* PbSiCSn (space group P3m1, #156): DFT-r2SCAN (remark: doubtful: the average over energy may be far from the value at the Fermi level itself, and can even change the other way) average DOS within approximately ±0.2 eV of the Fermi level 0.269 states/eV per atom
* Sn2VSe6, sheet, +1.5% biaxial strain in its plane: DFT-PBE average nearest-neighbour interatomic distance 2.610 angstrom, distance between the outermost atomic planes 3.254 angstrom, minimum distance from Se to its nearest neighbors 2.502 angstrom, longest center-to-vertex distance in the Se coordination polyhedron 2.805 angstrom
* InGa5N6 (space group Cm), +2% uniaxial strain along [100]: MACE-MPA-0 (machine-learned potential) total energy per atom referenced to zero strain 3.468 meV atom⁻¹, longitudinal stress in uniaxial tension (+) or compression (−) 4.542 GPa
* Al2SiO5 (space group Cmcm, #63): DFT-PBEsol theoretical density 3.622 g/cm3, average nearest-neighbour interatomic distance 1.782 angstrom, cell length a 3.551 angstrom, b-axis lattice constant 9.206 angstrom, unit-cell edge length c 9.089 angstrom, shortest Al nearest-neighbor distance 1.815 angstrom; vs observed: Al2SiO5 (andalusite, Pnnm): density 3.09 g/cm³
* HfSiO4 (space group C2/m, #12): PW91 (remark: doubtful: it includes the strain energy of another functional's geometry) E_form -2.98 eV/atom; vs observed: HfSiO4 (I41/amd): formation enthalpy -2050 kJ/mol (powder, 298 K, drop solution calorimetry)
* GaAlAsSb (space group R3m, #160), -2% axial strain in the [0001] direction: DFT (LDA) volume per atom 24.7 Å3/atom
* Ti2RuNiSi2 (space group P2_1/m, #11): DFT-r2SCAN E_form -0.85 eV/atom
* PtNiGe (space group Pm, #6), +1% axial strain in the [001] direction: SevenNet-0 (machine-learned potential) volume per atom 14.3 Å3/atom
* HfZrS2Se2 (space group P-3m1): DFT-PBEsol (remark: doubtful: the gap is so narrow that the bands may be crossed or inverted) theoretical bandgap 0.06 eV
* InAlAsSb (space group P-4m2, #115): DFT-PBEsol E_form -0.16 eV/atom
* CsCl-type VFe, using the VRu cell parameters: DFT-PBEsol (remark: doubtful) average DOS within approximately ±0.2 eV of the Fermi level 1.201 states/eV per atom, mean Fermi speed 2.985 10⁵ m/s, spin polarization near the Fermi level 50.07 %, isotropic shear modulus μ (Hill approximation) 56.09 GPa, polycrystalline Young's modulus (Hill) 140.0 GPa, second-order elastic constant C11 168.8 GPa; vs observed: unstrained VFe (Pm-3m): shear modulus 65.6 GPa (ultrasonic pulse-echo)
* Zn2BTaAs4 (space group I-4, #82): PET-MAD-S 1.6 (machine-learned potential) E_form -0.03 eV/atom
* zinc-blende ZnS, ε_biax = +2.4% in the (001) plane: revPBE theoretical Eg^dir 1.949 eV; vs observed: unstrained ZnS (sphalerite, F-43m): band gap 3.6 eV (at Γ)
* chalcopyrite LiGaTe2: DFT-r2SCAN hole eff. mass (directional harmonic avg.) 0.363 m_0, isotropic shear modulus μ (Hill approximation) 14.54 GPa, polycrystalline Young's modulus (Hill) 37.52 GPa, second-order elastic constant C11 42.88 GPa, second-order elastic constant C12 18.67 GPa
* Rb2FBr (space group P4/mbm, #127), -0.5% axial strain in the [100] direction: DFT-r2SCAN total energy per atom referenced to zero strain 0.064 meV atom⁻¹, longitudinal stress in uniaxial tension (+) or compression (−) -0.136 GPa
* In4NPAs2 (space group Cm): DFT-PBE E_form -0.03 eV/atom
* YGa2 (space group P6/mmm, #191), +1.5% axial strain in the [0001] direction: LAK average DOS within approximately ±0.2 eV of the Fermi level 0.362 states/eV per atom, mean Fermi speed 6.980 10⁵ m/s, total energy per atom referenced to zero strain 0.679 meV atom⁻¹, longitudinal stress in uniaxial tension (+) or compression (−) 1.165 GPa
* Ti4PtZn (space group C2/m, #12): DFT-PBEsol volume per atom 15.6 Å3/atom
* Si2N2O (space group Cmc2_1, #36), ε_biax = +2% in the (001) plane: MACE-MPA-0 (machine-learned potential) (remark: without LO-TO splitting) highest Γ-point phonon frequency 989 cm-1
* zinc-blende ZrC (space group F-43m): WC volume per atom 16.2 Å3/atom; vs observed: ZrC (Fm-3m): volume 12.98 Å³/atom (298 K, diffraction)
* CdHgZnTe3 (space group P3m1, #156), +1.6% axial strain in the [11-20] direction: DFT-PBE volume per atom 34.4 Å3/atom
* SiSn (space group P63mc), -0.5% biaxial strain in the (0001) plane: optB88-vdW volume per atom 28.3 Å3/atom
* ZnSnO3 (space group R3m, #160), ε_biax = -1.2% in the (0001) plane: r2SCAN+rVV10 total energy per atom referenced to zero strain 2.237 meV atom⁻¹, average in-plane stress (tensile positive) -2.328 GPa
* Mg2Zn2S3Se (space group Amm2, #38), ε_biax = -1% in the (100) plane: DFT-PBE volume per atom 22.2 Å3/atom